1. PdSrKSb [#40]: DFT-r2SCAN formation energy -0.7 eV/atom
2. PdAgK2F6 [#87]: DFT-r2SCAN formation energy -2.1 eV/atom
3. CrNb2O6 [P42/mnm]: DFT-PBE formation energy -2.4 eV/atom
4. VO [R-3m]: r2SCAN+U formation energy -2.1 eV/atom [lab value: VO (face-centred cubic, Fm-3m): formation enthalpy -431.8 kJ/mol (298 K)]
5. Ba2CuO2I2 [P21/m]: r2SCAN+rVV10 formation energy -2.0 eV/atom
6. PtScGe [#187], ISPIN = 1: DFT-r2SCAN formation energy -1.1 eV/atom
7. CrAl2GaO6 [#146]: r2SCAN+U formation energy -2.8 eV/atom
8. Mo2WB3 [#63]: DFT-PBE formation energy -0.5 eV/atom
9. Ru2Ca4P [#5]: DFT-r2SCAN formation energy -0.2 eV/atom
10. CuAu-ordered InCuTe2 [#115]: DFT-r2SCAN formation energy -0.4 eV/atom [lab value: InCuTe2 (I-42d): formation enthalpy -107.1 kJ/mol, or -0.2775 eV/atom]
11. FeOCl·4H2O [#83]: r2SCAN+rVV10 formation energy -1.1 eV/atom
12. HoCoO3 [Pnma]: DFT-PBE formation energy -2.3 eV/atom
13. Fe3CoLi2O8 [#13]: DFT-r2SCAN formation energy -1.6 eV/atom
14. Ta5S2 [I4/mmm], no spin: r2SCAN+rVV10 formation energy -0.6 eV/atom
15. Cu15Pd2La2 [#12]: DFT-r2SCAN formation energy -0.2 eV/atom
16. CsCoC2O6 [#148]: DFT-r2SCAN formation energy -1.5 eV/atom
17. PtMnTi [#129]: DFT-r2SCAN formation energy -0.7 eV/atom
18. GdBaRbH6 [#4]: DFT-r2SCAN formation energy -0.5 eV/atom
19. Mn3Cd2O8 [#166]: DFT-PBEsol formation energy -1.6 eV/atom
20. Mg2MnWO6 [R3]: r2SCAN+U formation energy -2.6 eV/atom
21. LaSb2 [#64]: DFT-r2SCAN formation energy -1.0 eV/atom [lab value: formation enthalpy -276 kJ/mol (300 K, direct-reaction isoperibol calorimetry)]
22. Co4MnMg [#216]: DFT-r2SCAN formation energy 0.0 eV/atom
23. TcAs [Pnma]: DFT-r2SCAN formation energy -0.2 eV/atom
24. BiPbNi8 [#8]: r2SCAN+rVV10 formation energy 0.1 eV/atom